At the PBE+U level, FeCrF<sub>5</sub> (iron chromium fluoride) in P-1, #2 shows a lattice parameter a of 5.398 Å, a lattice parameter b of 5.403 Å and a unit-cell parameter c of 7.577 Å.
According to PBEsol, CaIrSi<sub>3</sub> (calcium iridium silicide) in I4mm, #107 has a mass density of 6.134 g cm⁻³, a mean nearest-neighbor separation of 2.497 Å, a lattice parameter a of 4.171 Å, a unit-cell parameter c of 9.849 Å and a mean distance d<sub>avg</sub> of the 17 nearest atoms from the Ca site of 3.222 Å. Experiment gives it a = 4.196 Å (298 K, powder X-ray diffraction).
At the vdW-DF-C09 level, B2 MgAg shows a density of states N(E) averaged over approximately E<sub>F</sub> ± 0.2 eV of 0.284 states/eV per atom and a mean magnitude of the group velocity on the Fermi surface of 13.03 10⁵ m/s.
At the PET-OMat-S (machine-learned potential) level, ordered Ta<sub>0.75</sub>Nb<sub>0.25</sub>C in Pmm2, #25 shows a polycrystalline shear modulus in the Voigt-Reuss-Hill approximation of 114.0 GPa and an E<sub>VRH</sub> of 300.1 GPa.
At the LDA level, the Ta-W-Mo compound TaW<sub>3</sub>Mo<sub>3</sub> in Cm, #8 (+1% (001) biaxial strain) shows a density of states N(E) averaged over approximately E<sub>F</sub> ± 0.2 eV of 0.456 states/eV per atom.
According to r²SCAN, In3As2Sb in P3m1 (remark: doubtful: it includes the strain energy of another functional's geometry) has a formation energy of -0.32 eV/atom.
At the r²SCAN level, SiGe7 in P-43m (-2% biaxial strain in the (110) plane) shows a minimum optical phonon frequency ω<sub>min</sub> at the Γ point (imaginary modes negative) of 78.30 cm-1.
At the r²SCAN level, InGa<sub>2</sub>PAs<sub>2</sub> in P3m1, #156 shows a calculated energy gap of 0.44 eV.
According to r²SCAN, CaFeSi<sub>2</sub>O<sub>6</sub> hedenbergite (uniaxially strained by -2.25% along [001], zero transverse strain) (remark: doubtful: the cells may be in different spin or electronic states, so their differences needn't come from the stated change) has a maximum atom-resolved spin moment of 3.662 Bohr magnetons and a strain energy per atom of -2.962 meV per atom.
At the r²SCAN level, ordered AlP<sub>0.5</sub>As<sub>0.5</sub> in P3m1, #156 (+2% (0001) biaxial strain) (remark: without LO-TO splitting) shows a highest optical phonon frequency at Γ of 462 cm-1.
At the PBEsol level, Hf<sub>2</sub>Zr<sub>3</sub>NbN<sub>6</sub> (hafnium zirconium niobium nitride) in P3m1, #156 ([1-100], [0001] shear strain component = +3.6%) shows a density of states N(E) averaged over approximately E<sub>F</sub> ± 0.4 eV of 0.286 states/eV per atom, a strain energy per atom of 6.350 meV per atom and a σ<sub>shear</sub> of 4.968 GPa.
According to r²SCAN, ordered Hf<sub>0.25</sub>Ti<sub>0.75</sub>O<sub>2</sub> in P2, #3 ((001) in-plane biaxial strain of +3%, no out-of-plane cell relaxation) has a mean nearest-neighbor separation of 1.923 Å, a d<sub>min</sub>(O–first shell) of 1.876 Å and a longest O–neighbour distance in the first coordination sphere of 2.236 Å.
According to PET-MAD-S 1.6 (machine-learned potential), In<sub>2</sub>AlPSb<sub>2</sub> in C2/m, #12 has a mean atomic volume of 25.9 A^3/atom.
At the PBEsol level, the Ti-W-Pt-Cu compound TiWPtCu in P4mm, #99 shows a formation energy of -0.18 eV/atom.
At the r²SCAN level, a two-dimensional structure of ZrPtS<sub>2</sub>Se<sub>2</sub> (uniaxial ε = +4.5% along the shortest lattice translation) (remark: doubtful) shows an ionization potential (IP) of 6.16 eV.
According to AM05, Cd<sub>3</sub>Hg<sub>3</sub>S<sub>3</sub>TeSe<sub>2</sub> in P31m, #157 has a formation energy of -0.42 eV/atom.